Simulation summary

1. LaYNi2O6 [Pmc21]: PBE+U formation energy -2.49 eV per atom
2. trigonal Se [P3121], +2% biaxial strain in the (0001) plane: DFT (LDA) (remark: doubtful: it relaxed to a cell whose proportions differ from the given one's by over 8%) harmonic average of the effective mass of holes over crystal directions 0.201 m_0, E(ε) − E(0) 2.252 meV per atom, ⟨σ∥⟩ (tension positive) 0.771 GPa; vs experimental value: unstrained Se (trigonal, P3121): hole mass 1.4 m_e (density-of-states)
3. Hf3Zr3N4 [Cm], -2% uniaxial strain along [001]: DFT-PBEsol maximum first-shell Zr–neighbour separation r_max 2.300 Å, average strain perpendicular to the loading direction 0.536 %
4. cubic HfV2O7 [Pa-3], (111) biaxial strain, ε∥ = +2.4%, ε⊥ = 0: DFT-PBEsol average nearest-neighbor distance ⟨dNN⟩ 1.748 Å, minimum distance from V to its nearest neighbors 1.702 Å, maximum first-shell V–neighbour separation r_max 1.766 Å
5. TiO2 [P3121], ε_[0001] = +0.75%, uniaxial: DFT-PBE lattice constant a 5.733 Å, cell length c 6.367 Å, crystal density 2.195 g/cm³, average nearest-neighbor distance ⟨dNN⟩ 1.821 Å, minimum distance from O to its nearest neighbors 1.821 Å, maximum first-shell O–neighbour separation r_max 1.821 Å; vs experimental value: unstrained TiO2 (rutile, P42/mnm): density 4.25 g/cm³ (from X-ray cell)
6. spinel Hf3N4: WC volume 13.1 A^3/atom; vs experimental value: Hf3N4 (I-43d): volume 10.75 Å³/atom (diffraction)
7. α-NaOH: DFT-PBE me* 0.50 m_0
8. FeSO4 [Cmcm]: DFT (r2SCAN) largest on-site spin moment 3.401 μB; vs experimental value: ordered moment 4.1 μB (CrVO4 type, for Fe)
9. Al4TeSeS2 [P3m1], ε_[1-100] = +0.75%, uniaxial: r2SCAN+rVV10 computed smallest valence-to-conduction band gap at the same k-point 1.564 eV
10. SrMg2F6 [P-3m1]: SevenNet-l3i5 (machine-learned potential) lowest ω_opt(Γ) (< 0 if imaginary) -82.37 cm^-1
11. ScInSi2O7 [C2/m]: mBJ me* 0.68 m_0
12. Cs2In2Br3F3 [R3m]: DFT (LDA) volume 25.9 A^3/atom
13. CrMn2PO7 [Cm]: PBE+U lattice constant a 6.316 Å, b lattice parameter 8.686 Å, cell length c 4.893 Å, ∠(a, c) of the conventional cell 101.0 deg
14. HfTaCSn [P3m1]: SevenNet-l3i5 (machine-learned potential) lowest ω_opt(Γ) (< 0 if imaginary) -52.31 cm^-1
15. ZrNBr, atomically thin sheet, -1% equibiaxial in-plane strain: hybrid DFT (HSE06) computed energy gap 2.67 eV
16. PbRu2ZrO6 [P4/mmm]: MACE-MPA-0 (machine-learned potential) lowest ω_opt(Γ) (< 0 if imaginary) -228.3 cm^-1
17. Ga2SeTe2, atomically thin sheet, using the Sc2SeTe2 cell parameters: DFT-PBE average nearest-neighbor distance ⟨dNN⟩ 2.773 Å, distance between the outermost atomic planes 6.385 Å, average nearest-neighbor distance at the 6-coordinate Ga site 2.816 Å
18. Cr2GaAs [P21]: DFT (r2SCAN) mean density of states in a window of roughly ±0.2 eV centred on EF 0.711 states/eV per atom, spin polarization near the Fermi level 5.27 %, largest on-site spin moment 2.035 μB
19. Si2CGe [R3m]: PBE+D3 formation energy 0.37 eV per atom
20. Ga4C3 [R-3m]: PET-OMAD-S (machine-learned potential) bulk elastic modulus 140 GPa
21. NbW6 [Fmmm], ε_[100] = -3%, uniaxial: DFT-PBEsol lattice constant a 3.070 Å, b lattice parameter 4.514 Å, cell length c 31.73 Å, crystal density 18.07 g/cm³, average nearest-neighbor distance ⟨dNN⟩ 2.716 Å, minimum distance from W to its nearest neighbors 2.710 Å
22. BePbN2 [P-6m2]: WC (remark: doubtful) mean density of states in a window of roughly ±0.2 eV centred on EF 0.269 states/eV per atom
23. C2GeSi5 [Cm]: DFT-PBE volume 15.5 A^3/atom
24. W2MoVS8 [Pmm2]: PBE+rVV10L computed energy gap 0.00 eV